With rSCAN, we obtain for a neutral O interstitial in NiCo2Si6 (P-3m1) (36-atom cell) a density of states within about 0.4 eV of the Fermi energy of 0.226 states/eV per atom. Calculations on the (10-10) surface of MnBi (P63/mmc) (3.7 Å film) with PBE yield a net magnetic moment μ of 1.8 Bohr magnetons per atom. Calculations on germanium(IV) oxide (C2) with PBE yield a length of lattice vector a of 7.947 angstrom, a unit cell dimension b of 12.77 angstrom and a c lattice constant of 5.209 angstrom. With HSE06@PBE, we obtain for a sheet of monoclinic InSe (C2/m) (2 layers) an electron affinity (EA) of 3.7 eV. In experiments on InSe (layered, R3m), the electron affinity is 4.45 eV (few layers). Calculations on ZrHfN2 (P4/mmm) with PET-OMat-S (machine-learned potential) yield an average volume per atom of 12 Å³/atom. Calculations on wurtzite gallium monophosphide with PBE yield an average volume per atom of 21 Å³/atom. As measured, GaP (F-43m) has a volume of 20.24 Å³/atom (diffraction). With PBEsol, we obtain for B3 aluminum monophosphide a static relative permittivity of 11. When AlP (F-43m) is measured, the static permittivity is 9.8 (compilation). Calculations on the (010) surface of Pb6S5Se (C2/m) (12.6 Å film) with HSE06@PBE yield a VBM depth below vacuum of 4.8 eV.